DFT results

We ran LDA on K2NaGeOF5 (I4mm) (+2.25% biaxial strain in the (110) plane, other dimensions held) and found that its calculated smallest direct gap is 3.087 eV.
When palmierite-type Ba₃Nb₂O₈ (R3̄m) (at p = 1.5 GPa) is calculated with M08-SO, the calculated smallest direct gap is 8.323 eV.
We ran HSE06 on rhombohedral Pb₂SBr₂ (R3̄m) and found that its calculated smallest direct gap is 2.104 eV.
When cubic RbPbRhF₆ (F4̄3m) is calculated with WC, the calculated smallest direct gap is 1.655 eV.
We ran rVV10 on CCl2F3I (Cmce) (-1.2% uniaxial strain along [001]) and found that its calculated smallest direct gap is 1.859 eV.
We ran HISS on C6H4ClNO2 (P-1) (at 4.5 GPa) and found that its calculated smallest direct gap is 4.726 eV and its harmonic mean of the directional hole effective masses is 4.466 mₑ.
We ran HSE06 on trigonal MgHgSeTe (P3m1) and found that its calculated smallest direct gap is 0.302 eV.
When monoclinic Pb₂Cd₃SeTe₄ (Cm) is calculated with M06-SX, the calculated smallest direct gap is 1.942 eV.
We ran rVV10 on monoclinic C₁₀H₆O₆ (C2/c) and found that its calculated smallest direct gap is 2.253 eV.
We ran WC on monoclinic Ga₂ScAlO₆ (C2/m) and found that its calculated smallest direct gap is 1.656 eV.
We ran HSE06 on B-Ta₂O₅ and found that its calculated smallest direct gap is 4.853 eV. Experiment gives Ta2O5 (Amm2) a band gap of 4.0 eV (powder, diffuse reflectance).
When BaCa3Ge4O12 (Pm) (-3.6% biaxial strain in the (100) plane) is calculated with HSE06, the calculated smallest direct gap is 3.459 eV.
When POI3 (Pmn21) (+0.5% uniaxial strain along [001]) is calculated with HSE06+D3 (remark: doubtful: the cell may not be fully relaxed), the calculated smallest direct gap is 3.301 eV and the energy difference ΔE with respect to the unstrained lattice is 0.326 meV per atom.
When monoclinic Cs₃Tl₂GaO₆ (C2/m) is calculated with LDA, the calculated smallest direct gap is 1.295 eV.
When CaTiN2O8 (P-3) is calculated with AK13, the calculated smallest direct gap is 2.523 eV.
When tetragonal ZnSc₂GeN₄ (I4̄2m) (cell parameters taken from ZnGa₂GeN₄) is calculated with HSE06, the calculated smallest direct gap is 4.583 eV.
When C34H44 (P-1) (at 0.5 GPa) is calculated with HISS, the calculated smallest direct gap is 2.298 eV.
When Cd2SiGeP3As (P1) is calculated with TPSSh, the calculated smallest direct gap is 1.792 eV.
We ran PBE0@PBE on Mo4SSe3Te4 (Cm) (at 4 GPa) and found that its calculated smallest direct gap is 2.041 eV.
When trigonal RbNiO₆I (P312) (at p = 1.5 GPa) is calculated with HSE06, the calculated smallest direct gap is 3.269 eV and the median optical transition energy is 6.644 eV.
We ran BLYP on tetragonal CdZn₃Se₄ (P4̄m2) and found that its calculated smallest direct gap is 0.825 eV. Experimentally, CdZn3Se4 (alloy, F-43m) has a band gap of 2.46 eV (film, 15 K, photoluminescence).
When trigonal In₃Al₃P₄As₂ (P3m1) (under biaxial strain of +1% in the (0001) plane) is calculated with DD-r2SCANH, the calculated smallest direct gap is 1.929 eV.
We ran r2SCAN on orthorhombic TiSi₃C₄ (Amm2) and found that its calculated smallest direct gap is 1.993 eV.
We ran HSE06 on trigonal KIrS₂ (P3̄m1) and found that its calculated smallest direct gap is 2.549 eV, its Voigt–Reuss–Hill shear modulus is 44.21 GPa, its isotropic Young's modulus in the Voigt–Reuss–Hill (VRH) scheme is 111.8 GPa, its elastic stiffness c11 is 174.8 GPa, its elastic stiffness c12 is 57.57 GPa and its elastic stiffness c13 is 37.59 GPa.